[r²SCAN+D3(BJ)] rhombohedral MoS₂: volume = 17.8 Å³/atom; vs observed: volume 17.73 Å³/atom (diffraction)
[LDA] tetragonal rutile SnO₂, +2.4% uniaxial strain along [001]: energy relative to the unstrained cell = 6.250 meV/atom, uniaxial stress, positive in tension = 7.102 GPa
[SCAN+rVV10] monoclinic SnSiS₂Se₂ in No. 5: formation energy = -0.51 eV/atom
[HSE06] SnPb5Te6 in P-31m: volume = 34.8 Å³/atom
[PBEsol] cubic RbCsS in No. 216: lowest optical phonon at the zone centre (negative if imaginary) = 71.28 cm⁻¹, mean electronic relative permittivity = 3.456, mean lattice thermal conductivity at 300 K = 1.343 W/(m K), mean lattice thermal conductivity at 300 K with a single isotope of each element = 1.345 W/(m K), long-wavelength refractive index (mean over directions) = 1.859, birefringence (extraordinary less ordinary index) = 0.000
[LDA] tetragonal CuPS₃ in No. 136, at 4 GPa: theoretical band gap = 0.81 eV; vs observed: CuPS3 (P42/mnm) at ambient pressure: band gap 2.2 eV (298 K, UV-vis diffuse reflectance)
[r²SCAN+D4] monoclinic Al₂Ga₃Sb₅ in No. 5: volume = 28.8 Å³/atom
[SOGGA] C40 VSi2 in P6222: theoretical band gap = 0.00 eV; vs observed: band gap 0 eV (a metal, no gap)